compound	symmetry	case	method	remark	magnetization M [μB per atom]	lab value
vanadium disulfide (VS2)	R-3m	biaxially strained by +0.8% in the (0001) plane	LDA (VWN)	-	0.00	-
nickel pyroarsenate (Ni2As2O7)	C2/m	at 15 gigapascals	mBJ	-	0.36	-
In2Fe	Fmmm	lattice parameters set to FeSn2 values	DFT-HSE06	-	0.00	-
TaVTiS6	P3m1	-	DFT-PBEsol	-	0.11	-
Al2PtCo	P2_1	-	TM	-	0.26	-
Ni5Al	Cmmm	-	DFT (LDA)	-	0.15	-
CrSnO2	P63/mmc	-0.75% biaxial strain in the (11-20) plane	TASK	-	0.75	-
Cu3Au-type Pt3Cr	-	-	WC	-	0.66	saturation moment per atom 0.545 μB (Cu3Au type, 0 K, ordered state)
MnSi2	P6222	-	DFT-HSE06	-	0.33	-
Pt3Fe3Sb2As	P-6	lattice parameters set to Fe3Ni3Sb2As values	DFT-r2SCAN	-	0.86	-
anti-ThCr2Si2-type BiEr2O2	-	-	DFT-r2SCAN	-	1.14	-
VFeCoSi	F-43m	on the lattice of VFeCoGa	TASK	doubtful	0.49	VFeCoSi (alloy, Fm-3m): saturation moment per atom 0.525 μB (film, 10 K, saturation magnetisation)
Co2VNbSb2	P-4m2	-	optB86b-vdW	-	0.33	-
NbTi3C2N2	Pmm2	-	PBEsol+SOC	-	0.08	-
VHf2Ti	F-43m	-	DFT-PBEsol	-	0.31	-
AlNi2Pd	P4/mmm	-1% strain applied along the [001] axis	rSCAN	-	0.20	-